DFT results

In5CuO8 in #216 was studied in MACE-MPA-0 (machine-learned potential) (remark: without LO-TO splitting), where its highest zone-center phonon frequency equals 545 cm⁻¹.
Within PBE, cassiterite (tin dioxide) (-1.2% biaxial strain in the (110) plane) (remark: without LO-TO splitting) is found to have a highest zone-center phonon frequency of 732 cm⁻¹. In the lab, unstrained SnO2 (rutile, P42/mnm) shows a highest zone-centre phonon of 776 cm⁻¹ (B2g Raman).
Within LDA, a free-standing 2D crystal of iridium oxide (IrO2) (+2% biaxial strain in its plane) (remark: without LO-TO splitting) is found to have a highest zone-center phonon frequency of 564 cm⁻¹.
AlB2-type Ni2Th (on the lattice of ThCu2) was studied in r2SCAN (remark: without LO-TO splitting), where its highest zone-center phonon frequency equals 139 cm⁻¹.
AlGa2P3 in #156 was studied in LDA (remark: without LO-TO splitting), where its highest zone-center phonon frequency equals 449 cm⁻¹.
Within PBEsol, ordered Mg0.5Zn0.5O in #12 (+2% uniaxial strain along [010]) (remark: without LO-TO splitting) is found to have a highest zone-center phonon frequency of 562 cm⁻¹.
Within PET-OMAD-S (machine-learned potential), Al3Sn3Zr2 in #115 (remark: without LO-TO splitting) is found to have a highest zone-center phonon frequency of 265 cm⁻¹.
Within rVV10, 6R-PbI2 in R-3m (remark: without LO-TO splitting) is found to have a highest zone-center phonon frequency of 108 cm⁻¹. In the lab, PbI2 (P-3m1) shows a highest zone-centre phonon of 93.97 cm⁻¹ (film, Raman spectroscopy).